crystal  symmetry  case  lab value  method  remark  result
AlNb4C3 MAX phase  -  -  density 7.06 g/cm³ (theoretical density from lattice parameters)  r2SCAN meta-GGA  -  D_calc 6.95 g/cm^3; decomposition energy (negative if stable) 12 meV atom⁻¹; crystal binding energy relative to isolated atoms 7.17 eV/atom; density of states at the Fermi energy 0.28 per eV per atom
MgGeAs2  I-42d  -  -  Boltzmann equation in r²SCAN  -  BTE-calculated mean phonon thermal conductivity κph at 300 K using the r²SCAN functional 15.85 W m⁻¹ K⁻¹; κ_lat along the lowest-conductivity axis (T = 300 K, BTE, r²SCAN) 15.24 W m⁻¹ K⁻¹; κL anisotropy (max/min) at 300 K from the r²SCAN phonon BTE 1.12; mean fractional phonon linewidth at T = 300 K from r²SCAN Boltzmann transport calculations 0.60 %; coherence fraction κC/(κP + κC) at 300 K from r2SCAN BTE calculations 0.97 %
Y3Ni4Zn2  Amm2  (013) surface, no spin  -  r²SCAN+rVV10  -  specific surface energy 1.59 J/m^2
orthorhombic AlU  Pmma  -  -  r2SCAN meta-GGA  -  atomic volume 18.4 Å^3/atom
(001) monoclinic CuZr2Si2 surface  C2/m  -  -  r2SCAN meta-GGA  -  E_vac − EF 4.70 eV
hexagonal AlGaCr4C2  P-6m2  -  -  r2SCAN meta-GGA  -  elastic shear modulus 127 GPa; modulus of elasticity in tension 304 GPa
orthorhombic V3NaO7  Pmn21  -  -  r²SCAN+U  -  heat of formation -2.41 eV/atom
tetragonal TaSc4N5  I4/m  -  -  r2SCAN meta-GGA  -  incompressibility 242 GPa
AgZn2GaO4  I-42m  -  -  r2SCAN meta-GGA  -  atomic volume 12.6 Å^3/atom
orthorhombic TaCu2RbTe4  Ama2  temperature: 300, mass of: Rb, mass: 10.0  -  Boltzmann equation in r²SCAN, with Rb's mass set to 10  -  r2SCAN Boltzmann-transport lattice thermal conductivity κ_lat at 300 K, averaged over x, y and z, with the mass of one element artificially changed 0.52 W m⁻¹ K⁻¹; largest principal value of the r2SCAN BTE lattice thermal conductivity tensor at 300 K with the mass of one element artificially altered 0.86 W m⁻¹ K⁻¹; κ_lat along the lowest-conductivity axis (T = 300 K, BTE, r²SCAN, mass of one atomic species changed) 0.20 W m⁻¹ K⁻¹; r2SCAN-BTE phonon thermal conductivity anisotropy factor (highest/lowest direction) at 300 K after changing the atomic mass of one element 4.35; r2SCAN BTE isotope-pure κph at T = 300 K, averaged over directions, with one element assigned a different mass 0.52 W m⁻¹ K⁻¹; average phonon linewidth-to-frequency ratio at 300 K from the r2SCAN Boltzmann transport equation with the mass of one element modified 6.44 %
(210) cubic CdCu4Hf surface  F-43m  -  -  r2SCAN meta-GGA  -  specific surface energy 1.98 J/m^2
triclinic YSbO4  P-1  -  -  r2SCAN meta-GGA  -  mean sound velocity (Debye average) 3.67 km s⁻¹; highest acoustic velocity v_max over all propagation directions 7.25 km s⁻¹; minimum sound velocity over all directions 1.98 km s⁻¹; Zac (polycrystalline) 38.9 MRayl; minimum lattice thermal conductivity at 300 K (Cahill model) 1.13 W m⁻¹ K⁻¹
monoclinic MoCaN3  C2/m  -  -  r²SCAN, averaged at 300 K, over all directions  -  average hole effective mass 2.65 m0
tetragonal W3Ta5  P4/mmm  -  -  r²SCAN+rVV10  -  heat of formation -0.09 eV/atom
InAsF6  R-3  -  -  DD-RSH-CAM with spin-orbit coupling  -  computed minimum direct energy gap less the fundamental gap with the dielectric-dependent range-separated hybrid DD-RSH-CAM 0.23 eV
orthorhombic SrB4O7  Pmn21  -  density 4 g/cm³  r²SCAN0  -  computed lowest direct bandgap 10.88 eV; D_calc 4.08 g/cm^3; decomposition energy (negative if stable) -31 meV atom⁻¹
monoclinic Pd3Te4  C2/m  -  -  r²SCAN+rVV10  -  heat of formation -0.35 eV/atom
orthorhombic Al10Os2Lu  Cmcm  -  -  r²SCAN, from the Fermi surface  -  mean free-carrier plasma frequency ωpl 2.11 eV
(100) orthorhombic Nb3NaO6 surface  Immm  -  -  r2SCAN meta-GGA  -  specific surface energy 0.81 J/m^2
orthorhombic Pd3Rb2S4  Fmmm  -  -  HSE06, on the structure from r²SCAN+rVV10  -  optical dielectric constant ε∞ calculated with HSE06 5.64
RbSc(SeO3)2  P63mc  -  -  r2SCAN meta-GGA  -  incompressibility 39 GPa
monoclinic W2ZrO8  C2/m  -  -  r²SCAN+rVV10  -  lattice thermal conductivity along the most conductive direction at 300 K (BTE, r2SCAN) 4.31 W m⁻¹ K⁻¹
rutile TiO2  P42/mnm  -  volume 10.40 Å³/atom (diffraction)  r2SCAN meta-GGA  -  atomic volume 10.4 Å^3/atom
(311) zinc-blende GaP surface  -  -  GaP (zinc-blende, F-43m): surface energy 1.9 J/m² ((110) face)  r2SCAN meta-GGA  may be polar  specific surface energy 1.14 J/m^2